At the r²SCAN level, trigonal Zn3Y2Si (space group P3m1, no. 156) shows a volume of 19.6 Å³ per atom.
At the r2SCAN+rVV10 level, ZrBr2Cl2 (space group Cmmm) shows a volume of 28.8 Å³ per atom.
At the HSE level, K3NaMo2O8 (space group P-3m1) shows a volume of 17.6 Å³ per atom. Experimentally, K3NaMo2O8 (C2/c) has a volume of 17.14 Å³/atom (290 K, diffraction).
According to r2SCAN+rVV10, rhombohedral HfYO2N (space group R3m, no. 160) has a volume of 13.8 Å³ per atom.
According to r²SCAN, orthorhombic SnNbTa (space group Fdd2, no. 43) has a volume of 19.1 Å³ per atom.
According to r²SCAN, tetragonal SnHgTl2Se4 (space group I-42m, no. 121) has a volume of 29.0 Å³ per atom.
According to HSE, MgCdSn2P4 (space group I-4) has a volume of 25.2 Å³ per atom.
At the optB86b-vdW level, YInTe3 (space group P3m1) shows a volume of 35.5 Å³ per atom.
At the r²SCAN level, tetragonal CuNaGe4Te5 (space group I-4, no. 82) shows a volume of 26.8 Å³ per atom.
According to r²SCAN, LiTaS2 (space group R3m) has a volume of 15.7 Å³ per atom.
At the r²SCAN level, B20 GaPd shows a volume of 14.8 Å³ per atom. As measured, it has a volume of 14.68 Å³/atom (295 K, diffraction).
According to r²SCAN, Na2PtTe2 (space group Cmc21) has a volume of 27.5 Å³ per atom.
At the r2SCAN+rVV10 level, cubic Tl3SO4F (space group P-43m, no. 215) shows a volume of 18.8 Å³ per atom.
At the vdW-DF3-opt2 level, BaCa5I6F6 (space group Pmm2) shows a volume of 24.6 Å³ per atom.
According to r²SCAN, hexagonal Sn2LuCsO6 (space group P6_3/mcm, no. 193) has a volume of 19.8 Å³ per atom.
According to r²SCAN, orthorhombic Al2Cu2YLi (space group Cmmm, no. 65) has a volume of 16.3 Å³ per atom.